Computed values

[r²SCAN+rVV10] CsNiCl3-type CsCdBr3: formation energy = -1.5 eV/atom [experiment: formation enthalpy -743 kJ/mol (powder, 298.1 K, solution calorimetry)]
[DFT-r2SCAN] ZrW2O8 (P-3m1): formation energy = -2.7 eV/atom
[DFT-r2SCAN] TaN (P63/mmc): formation energy = -1.2 eV/atom [experiment: TaN (phase not stated): formation enthalpy -58.2 kcal/mol (298 K)]
[DFT-r2SCAN] KAgBr2 (R-3m): formation energy = -1.2 eV/atom
[r²SCAN+rVV10] NaI3Br3 (P-1): formation energy = -0.5 eV/atom
[DFT-r2SCAN] Ti3Pt (Pm-3n): formation energy = -0.7 eV/atom
[DFT-r2SCAN] Sc2AsS (R-3m): formation energy = -1.9 eV/atom
[DFT-r2SCAN] AlVO4 (P-1): formation energy = -2.8 eV/atom
[DFT-PBE] Ba3Au (R-3m): formation energy = -0.4 eV/atom
[DFT-r2SCAN] MgPt5Si (P4/mmm): formation energy = -0.7 eV/atom
[DFT-r2SCAN] RbBaLaTi3O9 (Cm): formation energy = -3.3 eV/atom
[DFT-r2SCAN] LaMgIr (P-62m): formation energy = -0.6 eV/atom
[DFT-r2SCAN] CaZn(SeCN)4 (P-1): formation energy = -0.1 eV/atom
[r²SCAN+D4] ZnSb2O3Cl2 (Pnma): formation energy = -1.5 eV/atom
[r²SCAN+rVV10] BN (Immm): formation energy = -1.2 eV/atom [experiment: BN (hexagonal, P63/mmc): formation enthalpy -252.3 kJ/mol, or -1.307 eV/atom (300 K)]
[r²SCAN+rVV10] InSeCl (Pmmn): formation energy = -1.0 eV/atom